Computed values

When SiO2 (P42/mnm) is measured, the shear modulus is 220 GPa (stishovite (rutile structure), 298 K, isotropic average) and the Young's modulus is 531 GPa (ultrasonic sound velocities). When stishovite (SiO2) (P42/mnm) is calculated with DFT (r2SCAN), the rigidity modulus is 226 GPa and the E is 546 GPa. We ran DFT (r2SCAN) on Ba$_{5}$CuC$_{2}$O$_{2}$ (Pm) and found that its density ρ is 4.60 g cm⁻³, its signed distance to the hull of all other phases (positive above) is 52 meV/atom, its cohesive energy per atom is 4.61 eV atom⁻¹ and its total DOS at the Fermi energy is 0.22 per eV per atom.